Calculated properties

As measured, Mg3Sb2 (P-3m1) has a volume of 26.18 Å³/atom (diffraction). DFT-PBEsol gives trimagnesium diantimonide [P-3m1] a V/N of 25.8 Å³/atom.

In experiments on AlP (F-43m), the bulk modulus is 95 GPa. DFT-PBEsol predicts that zinc-blende aluminium phosphide has a bulk elastic modulus of 87 GPa.

DFT-PBE gives HfTaN2 [P-6m2] a DOS within ~0.2 eV of EF of 0.337 states/eV per atom.

DFT (LDA) gives rock-salt ZrC [Fm-3m] (+3% biaxial strain in the (001) plane) a lowest optical phonon frequency at Γ (imaginary shown as negative) of 360.8 1/cm.